First-principles data

Compound & Symmetry & System & Theory & Remark & Result & experiment \\
\hline
Ba2 Ir1 & P63/mmc, No. 194 & (10-13) surface & r2SCAN+rVV10 & - & surface energy σ 0.3 J m⁻² & - \\
HfAuIn & F-43m & interstitial H & GGA-PBEsol & may include the filling of a band & binding energy for single-H insertion -0.84 eV & - \\
Se35 Si1 Zn36 & P31m, No. 157 & - & r²SCAN & - & enthalpy of formation -0.8 eV per atom & - \\
thallium indium selenide & R-3m, No. 166 & - & HSE & - & computed E_g^dir 1.09 eV; computed band gap including spin-orbit coupling 0.34 eV & TlInSe2 (I4/mcm): band gap = 1.12 eV (thermal gap from electrical transport); TlInSe2 (TlSe type, I4/mcm): smallest direct gap = 1.36 eV (single crystal, forbidden direct transition, extrapolated to zero pressure, optical absorption) \\
FeAl3 & P42/mnm & (111) surface, no spin & r²SCAN & - & surface energy σ 1.9 J m⁻² & - \\
Li4Mg2Mn2Sc3AlO12 & C2 & neutral O vacancy, O-rich & r2SCAN+U & - & E_f 6.8 eV & - \\
Be1 C1 N2 & Pbcm, No. 57 & - & r²SCAN & - & shear modulus G 73 GPa; Young's modulus 180 GPa & - \\
LiCd2InS4 & P2/m & (001) surface, atoms: as cut & r2SCAN+rVV10 & - & ionization potential (semilocal DFT) 6.45 eV; semilocal EA 4.66 eV & - \\
Hf1 Sb1 Y1 & I4/mmm, No. 139 & - & r²SCAN & - & bulk modulus K 89 GPa & - \\
aluminium molybdate & Pbcn, No. 60 & neutral point defect v_O, O-rich limit & r²SCAN & - & E_f 5.2 eV & - \\
Ge1 Hf3 O8 & I-42m, No. 121 & - & HSE & - & computed band gap 6.4 eV & - \\
In2 S3 Si1 & P-1, No. 2 & neutral point defect v_S & r2SCAN+rVV10 & - & change in total cell magnetization due to one vacancy 0.00 Bohr magnetons & - \\
Ni6Cr2O9 & P-31m & - & HSE & - & computed E_g^dir 4.62 eV; mass per unit volume 6.20 g/cm^3; energy relative to competing phases 38 meV atom⁻¹ & - \\
Y5TaN6 & C2/m & - & GGA-PBEsol & - & surface energy γ of the lowest-energy face in its most stable termination 1.19 J m⁻²; work function Φ for the most stable facet and termination 1.90 eV & - \\
FeBe2 & Fd-3m & - & r²SCAN & - & volume 9 Å^3/atom & FeBe2 (P63/mmc): volume = 8.84 Å³/atom (diffraction) \\
Y(NH2)3 & R-3 & - & r²SCAN & - & bulk modulus K 17 GPa & - \\
Be2 Ge1 O4 & P-1, No. 2 & point defect N_O & the study of a defect (r2SCAN, against HSE06's band edges) & - & defect formation energy (DFE) with E_F at the center of the band gap, under defect-favoring growth conditions 2.58 eV & - \\
Co7 Ni1 & Fm-3m, No. 225 & - & r²SCAN & - & largest local moment 1.98 Bohr magnetons; μ_0M 1.85 T; abs(P(E_F)) 68 %; FM stabilisation energy against the most favourable competing order 117 meV per magnetic atom & - \\
Ca2Pt & I4/mcm & - & r2SCAN+rVV10 & - & mass per unit volume 5.87 g/cm^3; E_coh per atom 4.24 eV per atom; Fermi-level density of states 0.523 per eV per atom & - \\
Zr2Co2Ga3Al7 & I4mm & - & r²SCAN & - & enthalpy of formation -0.5 eV per atom & - \\
Ca3 Se4 Sn1 & Cmmm, No. 65 & point defect Na_Ca & the study of a defect (r2SCAN, against HSE06's band edges, with one trapped carrier's self-interaction removed) & - & defect formation energy (DFE) with E_F at the center of the band gap, under defect-favoring growth conditions -0.82 eV & - \\
BaCdO & P4/nmm & (110) surface & r²SCAN & - & ΔE_ads of undissociated NH3 at the r²SCAN level -0.52 eV & - \\
Ca2 Mg3 Ni1 O24 Pb2 Sr4 W4 & P-1, No. 2 & - & r²SCAN & - & bulk modulus K 147 GPa & - \\
MgBeSi2P4 & Pc & - & HSE & - & net magnetization 0.0 μB per atom & - \\
InAs3O9 & P-1 & - & r²SCAN & - & net magnetization 0.0 μB per atom & - \\
C9 Na1 Nb2 Ta7 & P4/mmm, No. 123 & point defect He_i & r²SCAN & - & binding energy for single-He insertion -0.98 eV; V(host + one He atom) − V(host) 2.8 Å3; Δμ_tot of the cell upon incorporation of a single He atom 0.00 Bohr magnetons & - \\
Al1 Ce2 N3 & C2/c, No. 15 & - & r²SCAN & the magnetic order is undecided & largest local moment 0.90 Bohr magnetons; μ_0M 0.27 T; FM stabilisation energy against the most favourable competing order 3 meV per magnetic atom & - \\
H2 Hf2 N3 & C2/m, No. 12 & - & r2SCAN+D4 & - & shear modulus G 104 GPa; Young's modulus 261 GPa & - \\
brannerite-type zinc metavanadate & C2/m, No. 12 & - & r2SCAN+U+rVV10 & - & mass per unit volume 4.51 g/cm^3 & ZnV2O6 (C2): density = 4.38 g/cm³ (single crystal, X-ray density) \\
Cu2 Ge1 Hg1 S2 Te2 & Fmm2, No. 42 & point defect H_i & r2SCAN, against HSE06's band edges & - & H⁺ interstitial formation energy at the valence band edge 0.77 eV & - \\
N4 Na1 Ta3 & P-3m1, No. 164 & - & r2SCAN+rVV10 & - & volume 11 Å^3/atom & - \\
lead tetroxide & P-421c, No. 114 & - & r²SCAN & - & volume 19 Å^3/atom & Pb3O4 (Pbam): volume = 18.19 Å³/atom (180 K, diffraction) \\